ordered In0.5Ga0.5O (R3m) by DFT (LDA) (remark: doubtful: it includes the strain energy of another functional's geometry) => formation energy -1.5 eV/atom
ordered Hf0.5Ti0.5Se2, sheet by DFT-PBE => work function 5.3 eV
V2TaMoP4 (P-6m2), -3% equibiaxial strain in (0001) by DFT-PBEsol => density of states within about 0.4 eV of the Fermi level 0.384 states/eV per atom
TaSiGe (F222) by DFT-PBE => calculated band gap 0.0 eV [experimental value: TaSiGe (phase not stated): band gap 0 eV (metallic, no gap)]
CaCdNi4O8 (F-43m) by CHGNet 0.3.0 (machine-learned potential) => elastic constant C11 -0.05 GPa, elastic constant C12 158.9 GPa, elastic constant C44 31.53 GPa
YPbPS (P4/mmm), -4.5% equibiaxial strain in (001) by RPBE => lowest optical phonon at the zone centre (negative if imaginary) 64.51 cm⁻¹
Ba2SrTi3O9 (P-3m1) by DFT-PBE => lattice constant a 5.664 Å, lattice constant c 6.929 Å, density 5.606 g/cm³, mean distance to the nearest neighbour 2.164 Å, shortest distance from O to its first shell of neighbours 1.994 Å, longest distance from O to its first shell of neighbours 2.007 Å
InGa3Al2N6 (P3m1) by DFT-PBEsol => electron effective mass 0.20 m_e
ordered In0.25Ga0.75Se0.75S0.25 (P3m1), +1% equibiaxial strain in (0001) by r2SCAN+rVV10 => volume 25 Å³/atom
CuAl (R-3m) by LAK (remark: doubtful) => mean Fermi velocity 8.964 10⁵ m/s
Fe5Ni (C2/m), -1.2% uniaxial strain along [010] by DFT-PBEsol => volume 11 Å³/atom
V4GaTe8 (F-43m) by SevenNet-0 (machine-learned potential) => longitudinal speed of sound in a polycrystal 2.177 km/s, transverse speed of sound in a polycrystal 1.358 km/s, elastic Debye temperature 147.6 K
CuC5N3H4S (P2_1), -1% equibiaxial strain in (001) by r2SCAN+D3(BJ) (remark: doubtful) => electron effective mass 6.94 m_e
SnSSe, sheet by DFT-PBE (remark: doubtful) => ionization potential 6.3 eV
Co7PtPd6 (P4/mmm), at 12 gigapascals by vdW-DF2 => density of states within about 0.4 eV of the Fermi level 1.125 states/eV per atom, spin polarisation near the Fermi level -72.76 %, largest spin moment on one atom 1.784 μB
TiO2 (P42/nmc) by DFT (LDA) => calculated band gap 2.4 eV [experimental value: TiO2 (phase not stated): band gap 3.0 eV (298 K)]
RuPdSi2 (P2_1) by SCAN (remark: doubtful: it includes the strain energy of another functional's geometry) => formation energy -0.6 eV/atom
2H-Si, uniaxial strain ∥ [1-100]: +0.5% by DFT (LDA) => volume 20 Å³/atom [experimental value: unstrained Si (Fd-3m): volume 20.02 Å³/atom (300 K, diffraction)]
TiVO4 (P2_1/m), uniaxial strain ∥ [010]: -2% by DFT-PBEsol => lattice constant a 5.755 Å, lattice constant b 3.596 Å, lattice constant c 9.113 Å, density 2.868 g/cm³, mean distance to the nearest neighbour 1.781 Å, shortest distance from O to its first shell of neighbours 1.693 Å
Na2H6SnO6, sheet by PBEsol+D3(BJ) => electron affinity 2.0 eV
NiVAs2 (Pmn2_1) by DFT (r2SCAN) => magnetic moment 0.3 μB/atom
ordered Hg0.75Zn0.25 (Fm-3m) by DFT-PBE (remark: doubtful: it includes the strain energy of another functional's geometry) => energy relative to the Pm-3m structure -3.12 meV/atom
B4N3P (Pmm2) by PBE+D3(BJ) => volume 10 Å³/atom
alpha-CoSO4, at 1.5 gigapascals by PET-OMat-S (machine-learned potential) => volume 11 Å³/atom [experimental value: CoSO4 (Pnma) at ambient pressure: volume 11.45 Å³/atom (diffraction)]
ordered Cd0.25Zn0.75S0.5Se0.5 (P3m1) by PBE+D3 => electron effective mass 0.12 m_e
Ru5Co4Ni (P4/mmm) by MACE-MPA-0 (machine-learned potential) => lowest optical phonon at the zone centre (negative if imaginary) 88.44 cm⁻¹
NbAs (I4_1md), -1.5% equibiaxial strain in (100) by PET-OMat-S (machine-learned potential) => energy relative to the unstrained cell 5.729 meV/atom, mean in-plane stress, positive in tension -3.466 GPa
Ba3Sn2Te7 (I4/mmm) by optB88-vdW (remark: doubtful) => density of states within about 0.4 eV of the Fermi level 0.353 states/eV per atom
CoNiGe2Si2 (R-3m), sheared by +3.38% between the [1-100] and [0001] axes by DFT-PBEsol => mean distance to the nearest neighbour 2.342 Å, shortest distance from Ge to its first shell of neighbours 2.329 Å, longest distance from Ge to its first shell of neighbours 2.408 Å
GeSiN2O (Cc) by DFT-PBEsol => calculated band gap 3.6 eV
Bi4Ti3O12 (C2/m), at 12 GPa by HSEsol => calculated band gap 3.4 eV [experimental value: Bi4Ti3O12 (phase not stated) at ambient pressure: band gap 2.9 eV]
MnPb (P2_13) by DFT-PBEsol => formation energy 0.5 eV/atom